DFT results

ZnSiO3 ilmenite, uniaxially strained by -2.25% along [1-100], zero transverse strain by GGA-PBEsol -> calculated smallest direct gap 4.295 eV
CaMg2Cd2 (space group I4/mmm, #139) by LAK (remark: doubtful: it includes the strain energy of another functional's geometry) -> formation energy -0.11 eV/atom
BiPO4 (space group Cmcm), at 6 GPa by GGA-PBEsol -> static dielectric constant 23.4
ZrPd (space group Cmcm, #63) by LAK -> density of states within about 0.2 eV of the Fermi level 0.558 states/eV per atom, mean Fermi velocity 3.594 10⁵ m/s
Ba7CaO8 (space group P-6m2, #187) by r²SCAN -> hole mass (harmonic mean over directions) 0.952 m_e
Si2Sb2TeSe5 (space group P1, #1) by rVV10 -> volume 28.3 Å³/atom
Cs2Ca2SbBi (space group P4mm, #99) by r²SCAN (remark: doubtful) -> hole mass (harmonic mean over directions) 2.469 m_e
AcAlF6 (space group R-3m, #166), at 8 GPa by HSE -> calculated band gap 10.35 eV
Co2FeGa (space group P4/mmm, #123), in the unit cell of Co2FeAl by TM -> net magnetic moment 1.24 μB/atom; vs experiment: unstrained Co2FeGa (Fm-3m): saturation moment per atom = 1.292 μB
YAuNiGe2 (space group I-4m2, #119) by r2SCAN+rVV10 (remark: doubtful: it includes the strain energy of another functional's geometry) -> formation energy -0.59 eV/atom
BaMnSn (space group P4/nmm, #129) by HSE -> volume 31.8 Å³/atom
Hf5Pd (space group P4/mmm, #123) by PBEsol+SOC -> density of states within about 0.2 eV of the Fermi level 1.040 states/eV per atom
Sc2Ru3Ni (space group R-3m, #166) by optB88-vdW (remark: doubtful: it includes the strain energy of another functional's geometry) -> formation energy -0.45 eV/atom
Mg2SnSiN4 (space group I-42m) by LDA (VWN) -> calculated band gap 1.34 eV
YZr2Ni2 (space group I4/mmm, #139) by GGA-PBEsol (remark: without LO-TO splitting) -> highest zone-center phonon frequency 259 cm-1
TiBiSe2 (space group P-6m2) by AM05+SOC -> largest spin moment on one atom 0.416 μB, largest orbital moment on one atom, in size 0.031 μB
NaAgC2 (space group P-6m2, #187) by DD-RSH-CAM -> calculated band gap 5.10 eV
CoCuIn3 (space group P3m1, #156), (11-20) in-plane biaxial strain of +1% by GGA-PBEsol -> phonon-limited resistivity at 300 K 11.1 μΩ cm
Ta2O5 (space group Pbam, #55) by BEEF-vdW -> formation energy -2.81 eV/atom; vs experiment: Ta2O5 (phase not stated): formation enthalpy = -2100 kJ/mol (298 K)
CaZn3SeTe3 (space group R3m, #160), (0001) in-plane biaxial strain of -1.6% by HSE -> calculated smallest direct gap 2.267 eV
V2TiSiC4 (space group P3m1) by LAK (remark: doubtful: it includes the strain energy of another functional's geometry) -> formation energy -0.08 eV/atom
h-MgO (space group P63/mmc, #194), at 4 GPa by PET-OMat-S (machine-learned potential) -> mean lattice thermal conductivity at 300 K 79.27 W/(m K), lattice thermal conductivity across the c axis at 300 K 56.76 W/(m K), lattice thermal conductivity along the c axis at 300 K 124.3 W/(m K), mean lattice thermal conductivity at 300 K with a single isotope of each element 85.75 W/(m K); vs experiment: MgO (Fm-3m) at ambient pressure: thermal conductivity = 38 W/(m K) (polycrystal, 311 K, spectroscopically pure), thermal conductivity = 42 W/(m K) (ceramic, 293 K, commercial material), thermal conductivity = 60 W/(m K) (295 K)
Eu4SSe2Te (space group Cmmm, #65) by GGA-PBEsol -> density 7.063 g/cm³, mean distance to the nearest neighbour 2.952 Å, lattice constant a 8.526 Å, lattice constant b 12.03 Å, lattice constant c 4.242 Å, mean distance from the Eu site to its 6 nearest neighbours 3.009 Å
LaBiGa2O6 (space group Imm2, #44), in the unit cell of LaBiAl2O6 by GGA-PBEsol -> calculated smallest direct gap 3.182 eV
InGa2AlO6 (space group P1, #1) by GGA-PBEsol -> static dielectric constant 13.8
La2Zn2AsSbO2 (space group P4mm) by r²SCAN -> hole mass (harmonic mean over directions) 0.310 m_e
Rh3Mg2In (space group P-3m1, #164) by WC -> density of states within about 0.4 eV of the Fermi level 0.521 states/eV per atom
La2Co5PtAl4 (space group Cmmm) by PET-OMat-S (machine-learned potential) -> elastic Debye temperature 379.1 K
LiO (space group P42/mnm), -2% biaxial strain in the (001) plane by PET-MAD-S 1.6 (machine-learned potential) -> volume 9.4 Å³/atom; vs experiment: unstrained LiO (P63/mmc): volume = 8.47 Å³/atom (diffraction)
ZrSi4C5 (space group I-4) by PET-OMAD-S (machine-learned potential) -> lowest optical phonon at the zone centre (negative if imaginary) 217.1 cm⁻¹
HgGaAlS3Se (space group P1, #1) by LDA -> mean electron effective mass 0.18 m_e
CsK2ScP2O8 (space group P-3m1, #164) by vdW-DF2 -> calculated band gap 3.92 eV